First-principles data

Formula; Symmetry; Case; measured; Method; Remark; Maximum zone-center phonon frequency (no LO-TO splitting) [1/cm]
Nb3WMo4; P4/mmm; -; -; PET-MAD-S 1.6 (machine-learned potential); without LO-TO splitting; 242
Mg2CdNi3Zn2; Immm; constrained to the Mg2CdPd3Zn2 lattice; -; DFT-PBEsol; without LO-TO splitting; 263
manganese germanium nitride; P6_3/mmc; -; -; hybrid DFT (HSE06); "doubtful; without LO-TO splitting"; 795
MgVI4; R-3m; +3.6% [11-20] uniaxial strain, lateral dimensions fixed; -; r2SCAN+D3(BJ); without LO-TO splitting; 274
B19 WIr; Pmma; -2.25% biaxial strain parallel to (010), zero out-of-plane strain; -; vdW-DF2; without LO-TO splitting; 189
LiBa2CuSb2; P-6m2; -; -; DFT-PBEsol; without LO-TO splitting; 380
MgCd2Zn2O5; R3m; +2% biaxial strain in the (10-10) plane, other dimensions held; -; DFT (r2SCAN); without LO-TO splitting; 593
Ti3Pt4; I4/mmm; -; -; hybrid DFT (HSE06); without LO-TO splitting; 283
LaCoIn5; P4/mmm; -; -; DFT (r2SCAN); without LO-TO splitting; 181
alpha-trigermanium tetranitride; -; +2.4% [11-20] uniaxial strain, lateral dimensions fixed; unstrained Ge3N4 (Fd-3m): highest zone-centre phonon = 854 cm⁻¹ (polycrystal, Raman); DFT-PBEsol; without LO-TO splitting; 855
In4P2AsSb; P3m1; at 4 GPa; -; DFT (r2SCAN); without LO-TO splitting; 342
Pt3CuAl2; P3m1; +3.6% biaxial strain in the (0001) plane; -; hybrid DFT (HSE06); without LO-TO splitting; 379
half-Heusler HfIrSb; F-43m; -; -; PET-OMAD-S (machine-learned potential); without LO-TO splitting; 163
W2S3Te; P3m1; ε_[11-20] = +2%, uniaxial; -; rVV10; without LO-TO splitting; 396
Li3Ga; Fm-3m; under biaxial strain of -2.4% in the (110) plane; -; hybrid DFT (HSE06); without LO-TO splitting; 417
delafossite AgInO2; R-3m; -2% uniaxial strain along [11-20]; unstrained AgInO2 (3-layer polytype, R-3m): highest zone-centre phonon = 614 cm⁻¹ (powder, Raman); hybrid DFT (HSE06); without LO-TO splitting; 620